DFT results

SevenNet-0 (machine-learned potential) gives BiRuO3 (R3m) (remark: doubtful: it relaxed to a cell whose proportions differ from the given one's by over 8%; without LO-TO splitting) a highest zone-center phonon frequency of 454 cm-1. PET-OMat-S (machine-learned potential) gives orthorhombic HfTiB2 (Pmc2_1) (remark: without LO-TO splitting) a highest zone-center phonon frequency of 723 cm-1. DFT (PBE) gives Ga2LuAlO6 (R3) (remark: without LO-TO splitting) a highest zone-center phonon frequency of 658 cm-1. Tersoff (force field) gives trigonal SiGe (P-3m1) (biaxial ε∥ = +4.5%, (0001) plane) (remark: without LO-TO splitting) a highest zone-center phonon frequency of 443 cm-1. Experimentally, Si0.5Ge0.5 (diamond-type random alloy, Fd-3m) has a highest zone-centre phonon of 490 cm⁻¹ (film, 300 K, Raman scattering). PET-OMat-S (machine-learned potential) predicts that W3VSi8 (C2/m) (remark: without LO-TO splitting) has a highest zone-center phonon frequency of 428 cm-1. DFT-LDA predicts that rhombohedral Sc2CN (R-3m) (remark: without LO-TO splitting) has a highest zone-center phonon frequency of 627 cm-1. PET-OMat-S (machine-learned potential) gives 4H-germanium (P6_3/mmc) (+2.25% [1-100]/[0001] shear strain) (remark: without LO-TO splitting) a highest zone-center phonon frequency of 278 cm-1. When unstrained Ge (diamond, Fd-3m) is measured, the highest zone-centre phonon is 300.7 cm⁻¹ (single crystal, 298 K, Raman scattering). PBE+D3(BJ) predicts that trigonal HfZrSe4 (P-3m1) (+2.4% [1-100]/[11-20] shear strain) (remark: without LO-TO splitting) has a highest zone-center phonon frequency of 259 cm-1.